Computed values

Mg3ZnO4 in Cm
functional: r²SCAN
static relative permittivity: 6

monoclinic KTaO(P<sub>2</sub>O<sub>7</sub>) in No. 14
functional: r²SCAN
static relative permittivity: 8

cubic barium stannate in No. 221
functional: r²SCAN
static relative permittivity: 18
measured: static permittivity = 17 (perovskite)

hexagonal lithium niobite in No. 194
functional: HSE
static relative permittivity: 15

monoclinic monocalcium aluminate in No. 11
functional: r2SCANh
static relative permittivity: 10

TlCl2 in I41/a
functional: HSEsol
static relative permittivity: 12

trigonal KPbIO<sub>6</sub> in No. 149
functional: HSE
static relative permittivity: 8

triclinic ordered GeSe<sub>0.875</sub>S<sub>0.125</sub> in No. 2
functional: r2SCAN+rVV10
static relative permittivity: 19

monoclinic barium tellurite in No. 11
functional: HSE
static relative permittivity: 16
measured: BaTeO3 (phase not stated): static permittivity = 10 (ceramic, microwave frequency)

hexagonal SrP in No. 189
functional: r²SCAN
static relative permittivity: 11

chalcopyrite magnesium silicon phosphide
functional: HSEsol
static relative permittivity: 10

monoclinic rubidium tungstate in No. 12
functional: HSE
static relative permittivity: 8

scheelite zirconium germanate
functional: r2SCANh
static relative permittivity: 16

orthorhombic CsErZnSe<sub>3</sub> in No. 63
functional: HSEsol
static relative permittivity: 11

Sr2NiMoO6 in I4/m
functional: r2SCAN+U, with HSE06's ε∞
static relative permittivity: 21

calcium-ferrite-type CaGa<sub>2</sub>O<sub>4</sub>
functional: r2SCAN+rVV10
static relative permittivity: 14
measured: CaGa2O4 (phase not stated): static permittivity = 10.6 (ceramic, microwave frequency, sintered at 1275 C)